Relaxed structures from a DFT study of Be on Ba's site in BaTiO3 (R3m)

They can include metastable forms and reference structures, such as a clean host or a free molecule. Learned potentials proposed many of the starting structures, and made any amorphous part.

A periodic cell (Ba11BeO36Ti12, charge +2), relaxed in DD-RSH-CAM with forces of up to 0.13 eV/Å left:
60
Lattice="-5.6797 6.5584 -4.6628 2.8399 8.198 4.6628 5.6797 6.5584 -4.6628" pbc="T T T"
O -2.733 9.86 -6.967
O 2.88 9.73 -6.889
Ba 0.007 9.838 -6.936
O 1.43 12.28 -6.887
O 0.027 14.747 -6.882
O -1.403 12.291 -6.763
O 1.555 17.339 -6.731
Ti 0.011 13.102 -6.049
Ba 2.846 11.483 -4.662
Ba -0.019 16.358 -4.654
O -2.799 6.548 -4.629
O 1.48 8.921 -4.575
O -4.193 9.04 -4.615
O 4.294 9.054 -4.555
Ba -2.85 11.462 -4.591
O 4.301 13.929 -4.61
O 1.521 13.992 -4.551
O 2.942 6.511 -4.488
O -1.311 9.011 -4.532
O 0.083 11.354 -4.531
O -1.432 13.956 -4.51
O 2.878 16.46 -4.547
Ti 5.641 9.71 -3.651
Ti 0.031 9.792 -3.609
Ti 2.732 14.783 -3.49
Ti 2.635 4.863 -3.25
Ba 5.562 12.998 -2.404
Ba 0.02 13.118 -2.36
Ba -2.873 8.15 -2.336
Ba 2.873 8.177 -2.299
O -1.373 10.653 -2.257
O -1.297 15.642 -2.259
O 1.499 15.554 -2.286
O 1.426 5.696 -2.212
O -1.373 5.771 -2.212
O 0.044 8.126 -2.208
O 1.482 10.642 -2.2
O 4.21 10.644 -2.184
O 2.845 13.063 -2.235
O 4.377 15.562 -2.209
O -2.833 13.21 -1.98
Ti 2.816 11.427 -1.277
Ti -0.144 6.619 -1.187
Ti -2.638 11.324 -1.224
Ti 5.624 16.444 -1.222
Ti -0.136 16.29 -1.127
O 6.821 13.75 -0.065
Ba 0.045 9.789 0.041
Ba 2.805 14.705 0.007
O 0.02 4.802 0.147
O 2.822 9.801 0.144
O -1.391 12.254 0.129
O 1.345 12.337 0.123
O 1.502 7.373 0.158
O 4.384 12.317 0.162
Ti 2.864 8.187 1.038
Ti -0.084 13.134 1.009
Ba 2.769 11.436 2.359
O 1.53 8.875 2.639
Be 2.102 7.725 3.474

A periodic cell (Ba11BeO36Ti12), relaxed in DD-RSH-CAM with forces of up to 0.11 eV/Å left:
60
Lattice="-5.6797 6.5584 -4.6628 2.8399 8.198 4.6628 5.6797 6.5584 -4.6628" pbc="T T T"
O -2.865 9.779 -6.854
Ba -0.006 9.825 -6.928
O 2.826 9.833 -6.853
O -0.004 14.774 -6.867
O 1.358 12.303 -6.839
Ti -0.019 13.138 -6.042
Ti -2.771 8.278 -5.857
Ba 2.837 11.48 -4.68
O 2.771 6.514 -4.584
O -1.508 8.898 -4.55
O 4.234 9.066 -4.575
Ba 0.049 16.408 -4.649
O 2.83 16.358 -4.561
O 1.33 9.01 -4.518
O -0.053 11.346 -4.545
O -1.427 13.971 -4.517
O 1.501 13.964 -4.549
O 4.243 13.972 -4.54
Ti 5.622 9.763 -3.669
Ti 2.892 14.758 -3.612
Ti 0.094 9.833 -3.505
Ba -2.89 8.207 -2.355
Ba 0.168 13.023 -2.443
O -1.434 5.829 -2.268
Ba 2.836 8.185 -2.349
O 1.427 10.633 -2.269
Ba 5.753 13.135 -2.318
O 1.339 5.769 -2.215
O 4.217 5.766 -2.209
O -0.011 8.168 -2.184
O -1.458 10.728 -2.19
O 4.233 10.674 -2.216
O -4.137 10.858 -2.173
O 2.872 13.057 -2.22
O 1.328 15.582 -2.187
O 4.276 15.606 -2.22
O -2.557 13.34 -1.826
Ti -0.05 6.508 -1.287
Ti 5.733 16.357 -1.285
Ti -2.758 11.478 -1.156
Ti 2.986 11.5 -1.226
Be -1.755 14.494 -1.097
O -0.513 14.552 -0.108
Ba 2.828 4.917 0.021
Ba 0.043 9.799 -0.008
Ba 2.854 14.74 -0.007
O 1.373 2.568 0.129
O -0.06 4.895 0.084
O 2.858 9.81 0.095
O 4.238 12.282 0.067
O 1.294 12.373 0.118
O 1.532 7.358 0.213
O -1.408 12.076 0.248
O 7.017 12.289 0.17
Ti 2.894 8.239 1.059
Ti -0.129 13.006 1.063
Ti 5.785 13.194 1.056
Ba 2.835 11.48 2.322
O 1.33 9.087 2.376
O 4.164 9.047 2.515

A periodic cell (Ba11BeO36Ti12, charge +1, net moment 1 μB), relaxed in DD-RSH-CAM with forces of up to 0.15 eV/Å left:
60
Lattice="-5.6797 6.5584 -4.6628 2.8399 8.198 4.6628 5.6797 6.5584 -4.6628" pbc="T T T"
O -2.866 9.785 -6.88
Ba 0.004 9.852 -6.899
O 2.817 9.86 -6.94
O -0.022 14.781 -6.878
O 1.343 12.324 -6.777
Ti -0.034 13.151 -6.046
Ti -2.768 8.303 -5.877
Ba 0.042 6.584 -4.673
Ba 2.844 11.489 -4.651
Ba 0.044 16.402 -4.651
O 2.79 6.538 -4.607
O -1.539 8.888 -4.57
O 4.228 9.078 -4.604
Ba -2.837 11.466 -4.645
O 2.871 16.425 -4.555
O 1.324 9.031 -4.529
O -0.069 11.365 -4.539
O -1.448 13.959 -4.516
O 1.503 14.014 -4.537
O 4.23 13.981 -4.544
Ti 5.633 9.756 -3.678
Ti 2.896 14.761 -3.602
Ti 0.101 9.877 -3.496
Ti -2.732 4.853 -3.44
Ba -2.897 8.188 -2.362
Ba 2.848 8.216 -2.364
Ba 0.171 13.04 -2.426
O -1.482 5.793 -2.325
O 1.391 10.629 -2.277
Ba 5.75 13.122 -2.326
O 1.328 5.772 -2.215
O 4.202 5.758 -2.239
O -0.014 8.131 -2.176
O -1.472 10.688 -2.207
O 4.215 10.684 -2.218
O -4.172 10.803 -2.21
O 2.876 13.08 -2.231
O 1.326 15.586 -2.187
O 4.291 15.62 -2.221
O -1.519 15.545 -2.126
O -2.571 13.273 -1.798
Ti 5.749 16.314 -1.263
Ti 0.035 6.545 -1.241
Ti -2.809 11.404 -1.194
Ti 3.006 11.542 -1.205
Be -1.779 14.432 -1.07
O -0.567 14.386 -0.061
Ba 0.061 9.795 -0.014
O 4.233 12.288 0.049
O 1.367 2.544 0.104
O -0.056 4.889 0.074
O 2.867 9.789 0.108
O 7.003 12.285 0.147
O 1.354 12.353 0.117
O 1.491 7.347 0.165
O -1.432 12.141 0.237
Ti 5.821 13.205 1.049
Ti 2.896 8.239 1.054
Ba 2.879 11.452 2.343
O 1.328 9.075 2.367

A periodic cell (Ba11BeO36Ti12, charge +1, net moment 1 μB), relaxed in HSE06 with forces of up to 0.10 eV/Å left:
60
Lattice="-5.6797 6.5584 -4.6628 2.8399 8.198 4.6628 5.6797 6.5584 -4.6628" pbc="T T T"
O -2.748 9.884 -6.998
O 2.92 9.701 -6.894
O 1.46 12.278 -6.889
O 0.046 14.775 -6.89
O 1.48 17.309 -6.856
O -1.378 12.339 -6.784
Ti 0.042 13.113 -6.05
Ba 2.864 11.448 -4.665
Ba -0.008 16.372 -4.674
O -2.806 6.558 -4.621
O 1.45 8.983 -4.569
O -4.218 9.096 -4.619
Ba -2.84 11.473 -4.644
O 1.457 13.991 -4.567
O 4.198 13.993 -4.581
O 2.79 16.524 -4.59
O -1.338 9.043 -4.543
O 4.293 9.095 -4.525
O 0.06 11.408 -4.541
O 2.723 6.635 -4.436
Ti 5.708 9.721 -3.656
Ti 0.011 9.823 -3.623
Ti 2.785 14.649 -3.529
Ti 2.742 4.852 -3.437
Ba -2.842 8.168 -2.361
Ba 5.523 12.999 -2.406
Ba -0.018 13.104 -2.352
Ba 2.84 18.065 -2.355
Ba -0.04 3.25 -2.293
Ba 2.888 8.207 -2.289
O 2.802 13.149 -2.288
O -1.337 15.674 -2.291
O 1.438 5.748 -2.245
O -1.357 5.779 -2.221
O 0.028 8.144 -2.203
O -1.441 10.674 -2.245
O 1.431 10.668 -2.191
O 1.395 15.622 -2.241
O 4.331 15.586 -2.227
O 4.15 10.689 -2.14
O -2.781 13.222 -2.124
Ti -0.03 6.549 -1.263
Ti -2.778 11.345 -1.228
Ti 2.757 11.397 -1.192
Ti -0.061 16.296 -1.242
Ti 5.623 16.401 -1.208
O 7.073 12.974 -0.062
Ba -0.031 9.807 0.021
Ba 2.786 14.736 -0.023
O 0.006 4.883 0.102
O 4.208 7.439 0.136
O -1.35 12.28 0.099
O 4.321 12.334 0.135
O 1.387 12.355 0.101
O 1.459 7.409 0.175
O 2.753 9.851 0.167
Ti -0.082 13.162 0.995
Ti 2.855 8.151 1.088
O 1.454 8.716 2.858
Be 2.055 7.448 3.599

A periodic cell (Ba11BeO36Ti12, charge +1, net moment 1 μB), relaxed in DD-RSH-CAM with forces of up to 0.12 eV/Å left:
60
Lattice="-5.6797 6.5584 -4.6628 2.8399 8.198 4.6628 5.6797 6.5584 -4.6628" pbc="T T T"
O -2.753 9.886 -7.002
O 2.92 9.689 -6.889
O 1.468 12.282 -6.9
O 0.054 14.769 -6.896
O 1.493 17.301 -6.863
O -1.36 12.343 -6.787
Ti 0.058 13.111 -6.061
Ba 2.875 11.448 -4.67
O -2.805 6.56 -4.629
O 1.449 8.995 -4.566
O -4.212 9.088 -4.629
Ba -2.829 11.47 -4.65
O 1.461 13.993 -4.57
O 4.191 13.995 -4.57
O 2.794 16.53 -4.6
O -1.326 9.05 -4.537
O 4.301 9.099 -4.52
O 0.069 11.407 -4.545
O 2.707 6.65 -4.422
Ti 5.724 9.71 -3.667
Ti 0.019 9.832 -3.626
Ti 2.788 14.644 -3.528
Ba -2.825 8.174 -2.358
Ba 5.516 12.989 -2.415
Ba -0.021 13.104 -2.361
Ba 2.839 18.059 -2.359
Ba -0.046 3.257 -2.299
Ba 2.896 8.218 -2.281
O 2.796 13.154 -2.292
O -1.343 15.676 -2.295
O -1.34 5.788 -2.216
O 1.447 5.753 -2.244
O 0.035 8.139 -2.197
O -1.441 10.685 -2.246
O 1.427 10.674 -2.187
O 1.381 15.626 -2.245
O 4.319 15.591 -2.217
O 4.131 10.699 -2.121
O -2.802 13.227 -2.12
Ti -0.005 6.55 -1.273
Ti -2.781 11.346 -1.23
Ti 2.742 11.4 -1.185
Ti -0.07 16.292 -1.248
Ti 5.612 16.404 -1.202
O 7.064 12.931 -0.062
Ba -0.037 9.807 0.023
Ba 5.673 9.811 -0.02
Ba 2.78 14.742 -0.029
O 0.017 4.867 0.107
O 4.193 7.446 0.143
O -1.342 12.286 0.095
O 4.321 12.344 0.144
O 1.382 12.363 0.102
O 1.461 7.411 0.18
O 2.742 9.851 0.173
Ti -0.087 13.171 0.984
Ti 2.856 8.151 1.093
Ti 5.591 13.037 1.221
O 1.413 8.693 2.899
Be 2.026 7.421 3.606
